[DFT-PBEsol] Ti2NbMoS8 (C2/m), -1% biaxial strain in the (100) plane: cell volume per atom = 17.8 Å³ per atom
[DFT-PBE] As1 Nb4 P5 Ta2 (Cm), uniaxial strain ∥ [001]: -0.5%: cell volume per atom = 16.2 Å³ per atom
[DFT (r2SCAN)] rutile TaO₂ (P4₂/mnm): cell volume per atom = 11.8 Å³ per atom; vs measured: TaO2 (I41/a): volume 11.31 Å³/atom (diffraction)
[DFT-PBEsol] Ge2 Hf1 Ti1 (Amm2): cell volume per atom = 16.9 Å³ per atom